Simulation summary

When CsZn4P3 (P4/mmm) is calculated with hybrid DFT (HSE06), the calculated bandgap is 0.89 eV.
We ran DFT (r2SCAN) on the Pd-Cd-Ga compound Pd2CdGa (P4/mmm, tetragonal) and found that its calculated bandgap is 0.00 eV.
We ran DFT (r2SCAN) on barium lanthanum zinc oxide (BaLa2ZnO5) (I4/mcm, tetragonal) and found that its calculated bandgap is 3.60 eV. In experiments on it, the optical gap is 4.7 eV (roughly, from a Tauc plot for an indirect gap, at an unstated temperature, by diffuse reflectance, on a powder).
When Ga6Ge2SiS3 (P3m1) is calculated with hybrid DFT (HSE06), the calculated bandgap is 0.00 eV.
We ran DFT (r2SCAN) on Na5Sr4Ta7O24 (R3) and found that its calculated bandgap is 3.50 eV.
We ran hybrid DFT (HSE06) on potassium copper hafnium sulfide (KCuHfS3) (Cmcm, orthorhombic) and found that its calculated bandgap is 1.62 eV. In experiments on KCuHfS3 (Cmcm), the band gap is 1.7 eV (powder, diffuse reflectance).
We ran hybrid DFT (HSE06) on ZnGaSiAs3 (Cm) and found that its calculated bandgap is 0.95 eV.
We ran DFT (r2SCAN) on lithium beryllium silicide (Li2BeSi) (R3m, rhombohedral) and found that its calculated bandgap is 0.06 eV.
When cesium lead fluoride (Cs5Pb3F11) (Ima2, orthorhombic) is calculated with DFT (r2SCAN), the calculated bandgap is 4.35 eV.
We ran hybrid DFT (HSE06) on Al2CTe (I-42d, tetragonal) and found that its calculated bandgap is 1.37 eV.
We ran hybrid DFT (HSE06) on HfSe3 (P21/m) and found that its calculated bandgap is 1.03 eV. Measurements on HfSe3 (P21/m) find a band gap of 1.02 eV.
When the Ca-Mn-Bi compound CaMn2Bi2 (P21/m, monoclinic) is calculated with hybrid DFT (HSE06), the calculated bandgap is 0.36 eV.
When WSI (F-43m, cubic) is calculated with hybrid DFT (HSE06), the calculated bandgap is 1.91 eV.
When SnClF (tin(II) chloride fluoride) (P4/nmm, tetragonal) is calculated with r2SCAN+rVV10, the calculated bandgap is 2.61 eV.
When HgTh2N2Te2 (P42/nmc, tetragonal) is calculated with hybrid DFT (HSE06), the calculated bandgap is 0.98 eV.
When Mo2P (dimolybdenum phosphide) (P63/mmc, hexagonal) is calculated with DFT (r2SCAN), the calculated bandgap is 0.00 eV.
We ran hybrid DFT (HSE06) on Tl6TeO12 (R-3, rhombohedral) and found that its calculated bandgap is 0.81 eV.
When platinum beryllium silicide (PtBeSi) (Pnma, orthorhombic) is calculated with DFT (PBE), the calculated bandgap is 0.00 eV.
We ran r2SCAN+rVV10 on SnH2B2O5 (Cm) and found that its calculated bandgap is 4.35 eV.
We ran r2SCAN+rVV10 on BaPtH6 (R-3m) and found that its calculated bandgap is 3.13 eV.
We ran hybrid DFT (HSE06) on RbYO2 (R-3m) and found that its calculated bandgap is 5.17 eV.
When Pb2Bi2SiO4(PO4)2 (I212121, orthorhombic) is calculated with hybrid DFT (HSE06), the calculated bandgap is 3.62 eV.
We ran hybrid DFT (HSE06) on potassium tantalum tungsten nitride (KTaWN4) (I-4, tetragonal) and found that its calculated bandgap is 2.68 eV.
When YAl6SiP8 (P3m1, trigonal) is calculated with DFT (r2SCAN), the calculated bandgap is 0.00 eV.